Calculated properties

At the SCAN level, Sn5MgO6 [P4mm] (+2.25% biaxial strain parallel to (001), zero out-of-plane strain) shows an electron effective mass of 0.40 mₑ.
At the PET-OMAD-S (machine-learned potential) level, CdHgTe2 [P3m1] (-2% uniaxial strain along [11-20]) shows a volume of 34.2 A^3/atom.
At the r2SCAN level, perovskite potassium zinc trifluoride (-0.75% axial strain in the [001] direction) shows a ρ of 4.050 g/cc, an average distance from each atom to its closest neighbor of 2.187 Å, a shortest Zn nearest-neighbour distance of 2.010 Å, a maximum distance from Zn to its first-shell neighbors of 2.029 Å and a strain averaged over the two transverse directions of 0.214 %. In experiments on unstrained KZnF3 (perovskite, Pm-3m), the density is 4.02 g/cm³.
According to r2SCAN, CoPd [R-3m] has an average DOS within approximately ±0.2 eV of the Fermi level of 1.000 states/eV per atom, a mean magnitude of the group velocity on the Fermi surface of 3.878 10⁵ m/s, a spin polarisation near the Fermi level of -74.70 % and a largest local magnetic moment (spin contribution) of 2.066 μB. In the lab, CoPd (alloy, Fm-3m) shows an ordered moment of 2 μB (for Co, neutron diffuse scattering).
According to PBEsol, MnFe2Ni3 [P4/mmm] (under biaxial strain of +1% in the (001) plane) has an average DOS within approximately ±0.2 eV of the Fermi level of 1.026 states/eV per atom, a spin polarisation near the Fermi level of 22.51 %, a largest local magnetic moment (spin contribution) of 2.525 μB, an E(ε) − E(0) of 2.012 meV per atom and a half-trace of the in-plane stress tensor (compression negative) of 2.992 GPa.
At the PBE level, stumpflite (PtSb) shows a volume of 21.4 A^3/atom. Experimentally, it has a volume of 20.20 Å³/atom (diffraction).
At the PBEsol level, NiPt [R-3m] (non-spin-polarized) shows a volume of 13.0 A^3/atom.
At the MS2 level, AgCuAl [P3m1] (+2.4% axial strain in the [0001] direction) shows a computed electronic band gap of 0.00 eV.